According to PBEsol, AlB2-type titanium diboride in P6/mmm, #191 (remark: without LO-TO splitting) has an ω_max(Γ) of 901 cm⁻¹.
According to r2SCAN, Zn2CrMnF10 in P21/c has a magnetic moment of 0.50 μB/atom.
According to LDA, GaSn11 intermetallic in Cm, #8 has a cell volume per atom of 25.4 A^3/atom.
According to MACE-MPA-0 (machine-learned potential), HgGeSb2 in R3m has a cell volume per atom of 33.4 A^3/atom.
According to PET-OMat-S (machine-learned potential), an ultrathin sheet of BiGe2SbS5 (+1.5% in-plane biaxial strain) has an energy relative to the unstrained structure of 3.059 meV per atom and a mean in-plane 2D stress (positive = tensile) of 2.140 N/m.
At the PET-OMat-S (machine-learned potential) level, gold silver antimonide (Au2AgSb) in P-6m2, #187 shows a frequency of the lowest Γ-point optical mode (negative values denote imaginary frequencies) of 69.30 cm⁻¹.
At the RPBE level, cadmium mercury beryllium telluride (CdHgBeTe3) in P3m1, #156 (-1.5% axial strain in the [1-100] direction) shows a directionally averaged hole effective mass (harmonic mean) of 0.166 m_e.
According to PBE, lithium oxide in Fm-3m, #225 has a cell volume per atom of 8.2 A^3/atom. As measured, it has a volume of 8.18 Å³/atom (diffraction).
At the r2SCAN level, thorium germanide (Th3Ge2) in P4/mbm, #127 (-2.25% biaxial strain parallel to (001)) shows a cell volume per atom of 26.0 A^3/atom. Measurements on unstrained Th3Ge2 (P4/mbm) find a volume of 26.51 Å³/atom (diffraction).
According to LDA, cubic perovskite lead zirconate has a cell volume per atom of 13.9 A^3/atom. In the lab, PbZrO3 (Pbam) shows a volume of 14.27 Å³/atom (100 K, diffraction).
At the PBEsol level, potassium yttrium molybdenum oxide (KYMo2O6) in P4/mmm, #123 shows a cell volume per atom of 12.0 A^3/atom.
According to PBE, Ta2NbCN2 in Pm, #6 has a cell length a of 5.223 Å, a unit-cell edge length b of 2.936 Å, a lattice parameter c of 5.301 Å, a density of 11.61 g/cm³ and an average distance from each atom to its closest neighbor of 2.100 Å.